First-principles data

tetragonal SnMgY (I4/mmm, no. 139) by r2SCAN => atomic volume 26 Å³/atom
Li6GaAs3 (R-3c) by r²SCAN+D4 => atomic volume 18 Å³/atom
cubic Pd8LuYb7 (Pm-3m, no. 221) by r2SCAN => atomic volume 21 Å³/atom
La2Rh3Si5 (Ibam) by r2SCAN => atomic volume 18 Å³/atom
ThFe2Si2 (I4/mmm) by r2SCAN => atomic volume 16 Å³/atom
orthorhombic Nb3O7Cl (Pnma, no. 62) by r2SCAN => atomic volume 15 Å³/atom [measured: volume = 14.79 Å³/atom (293 K, diffraction)]
rhombohedral PbIn (R-3m, no. 166) by r2SCAN => atomic volume 29 Å³/atom
rhombohedral Pb2BO3F (R3, no. 146) by r2SCAN => atomic volume 16 Å³/atom [measured: Pb2BO3F (P63/m): volume = 15.75 Å³/atom (296 K, diffraction)]
θ-Ga2Cu by r2SCAN => atomic volume 15 Å³/atom [measured: volume = 15.59 Å³/atom (diffraction)]
orthorhombic Ir4RhSr2B4 (Fmmm, no. 69) by r2SCAN => atomic volume 14 Å³/atom
orthorhombic Nb2TaN5 (Cmcm, no. 63) by r2SCAN => atomic volume 13 Å³/atom
orthorhombic BeSrSi2 (Cmcm, no. 63) by vdW-DF-cx => atomic volume 18 Å³/atom
hexagonal Fe3Sc3SiAs2 (P-62m, no. 189) by r2SCAN => atomic volume 16 Å³/atom
tetragonal Na2Rb (P4/nmm, no. 129) by vdW-DF3-opt2 => atomic volume 52 Å³/atom
monoclinic NaN3 (Cm, no. 8) by r2SCAN => atomic volume 14 Å³/atom
monoclinic ZrGeTe3Se (C2/m, no. 12) by r²SCAN+rVV10 => atomic volume 29 Å³/atom